Formula  Symmetry  Case  Theory  Remark  Result  experiment
Ni5Zn2As  I4/mmm  (100) surface, 7.2 Å thick layer  DFT-LDA  doubtful: it includes the strain energy of another functional's geometry  surface formation energy 2.1 J m-2  -
Mg4PdAu2  -  (0001) film, approximately 15 Å thick, indexed in the ordered unit cell, with Al on the outermost Mg sites  DFT-LDA  -  computed E_gap 0.0 eV  -
TaNi2P2  -  (11-20) film, approximately 15 Å thick, indexed in the ordered unit cell, with Pt on the outermost Ni sites  HSE  -  mean density of states in a window of roughly ±0.2 eV centred on EF 0.357 states/eV per atom  -
Ba2Ag4Bi3Sb  P-4m2  neutral barium vacancy defect (v_Ba), 30-atom cell, chemical potentials of the pure elements  MS-PBEl  doubtful: it includes the strain energy of another functional's geometry  formation enthalpy 3.7 eV  -
CsCrVCl6  P312  -  SCAN+rVV10  doubtful  computed maximum bandgap in the neighbourhood of the Fermi energy 0.839 eV  -
In4GeS3  I4/mmm  (100) surface, 11.2 Å thick layer  GGA-PBEsol  -  mean density of states in a window of roughly ±0.2 eV centred on EF 0.229 states/eV per atom  -
NiCu4Al2  R3m  (11-20) surface, 4.0 Å thick layer  HSE  -  computed E_gap 0.0 eV  -
CaAuAl4Ge2  R-3m  substitutional indium impurity at the aluminum site (In_Al) (next to 1 Au and 3 Ge), 1 out of 16  HSE  -  mean density of states in a window of roughly ±0.4 eV centred on EF 0.158 states/eV per atom  -
PbSnSTe  P21/m  -  r²SCAN+rVV10  -  computed E_gap 0.6 eV  -
alpha-Po  -  -  optPBE-vdW  -  mean density of states in a window of roughly ±0.2 eV centred on EF 0.594 states/eV per atom; average Fermi velocity 15.68 10⁵ m/s  -
Li2BaAs2  I4/mmm  (100) surface, 6.7 Å thick layer  HSE  -  ionization energy 3.0 eV  -
Ti6MoCo5  Cmmm  (010) surface, 18.8 Å thick layer  r²SCAN  -  surface formation energy 2.1 J m-2  -
Ru3CuAl6  Amm2  (010) surface, 8.7 Å thick layer  TM  -  work function Φ 4.7 eV  -
Ti3Co5  Cmmm  substitutional molybdenum impurity at the titanium site (Mo_Ti) (8-fold site), 1 out of 12  GGA-PBEsol  doubtful  net spin magnetisation per cell 1.465 Bohr magnetons  -
Rb2Zn2OS2  C2/m  neutral rubidium vacancy defect (v_Rb), 28-atom cell, chemical potentials of the pure elements  GGA-PBEsol  -  formation enthalpy 3.2 eV  -
Ga2TaSbO8  Cmmm  substitutional tin impurity at the gallium site (Sn_Ga), 1 out of 8  HSE  doubtful  net spin magnetisation per cell 0.000 Bohr magnetons; maximum site-projected spin moment 0.000 Bohr magnetons  -
WMo3Se4Te4  Cm  sheet, 3 monolayers  rVV10  doubtful  conduction band minimum below the vacuum level 5.3 eV  -
triclinic BiNbO4  -  substitutional indium impurity at the bismuth site (In_Bi) (7-fold site), 1 out of 4  HSE  -  energy of substitution -0.6 eV  -
Pb3SnS4  Pm  neutral Sn interstitial, 32-atom cell  mTASK  -  computed maximum bandgap in the neighbourhood of the Fermi energy 0.946 eV; computed HOMO-LUMO gap 0.000 eV  -
MnSb2O6  P-31m  (11-20) surface, 10.4 Å thick layer  LDA+U  -  total magnetic moment per atom 0.6 μB/atom  -
BaSrIn2Al2Te8  P422  -  HSE  -  computed E_gap 1.6 eV  -
Ti6In2O  Fm-3m  (111) surface, 9.5 Å thick layer  r²SCAN+rVV10  -  work function Φ 4.6 eV  -
Ti3V2C5  C2/m  neutral carbon vacancy defect (Va_C) (site 2 of 3), 30-atom cell, chemical potentials of the pure elements  PET-OMAD-S (machine-learned potential)  -  formation enthalpy 0.4 eV  -
K2N2O5  P1  -  HSE  -  computed maximum bandgap in the neighbourhood of the Fermi energy 4.301 eV; computed HOMO-LUMO gap 4.301 eV  -
TaNbV2O6  R3  substitutional titanium impurity at the vanadium site (Ti_V) (site 1 of 2), 1 out of 8  r²SCAN  doubtful  mean density of states in a window of roughly ±0.4 eV centred on EF 0.261 states/eV per atom; spin polarisation of the electronic states near the Fermi level -57.70 %; net spin magnetisation per cell 11 Bohr magnetons; maximum site-projected spin moment 2.023 Bohr magnetons  -
NdB3O6  C2/c  -  GGA-PBEsol  -  maximum site-projected spin moment 2.894 Bohr magnetons  -
CoPTe  Pbca  -  HSE  -  cell volume per atom 17 Å^3/atom  -
Mg2CdHgTe4  I-4  -  r²SCAN  -  lattice parameter along the a axis 6.503 Å; cell length c 13.06 Å; ρ_calc 5.243 g cm⁻³; mean nearest-neighbour (NN) spacing 2.806 Å; Te–neighbour distance averaged over the 4 closest atoms 2.820 Å  -
Ti7Sn4  R-3m  (10-11) surface, 4.8 Å film  GGA-PBEsol  -  work function Φ 4.0 eV  -
BaGaAlSeS3  Aem2  -  r²SCAN  -  Se–neighbour distance averaged over the 2 closest atoms 2.405 Å  -
Ga2SeTe2  Cm  -  optB88-vdW  -  computed maximum bandgap in the neighbourhood of the Fermi energy 0.997 eV; computed HOMO-LUMO gap 0.997 eV  Ga2SeTe2 (defect zincblende, vacancies without long-range order, F-43m): band gap 1.27 eV (optical transmission and reflectance)
Mg5Pd  P4/mmm  (110) surface, 9.1 Å film  r²SCAN+SOC  doubtful: it includes the strain energy of another functional's geometry  surface formation energy 0.9 J m-2  -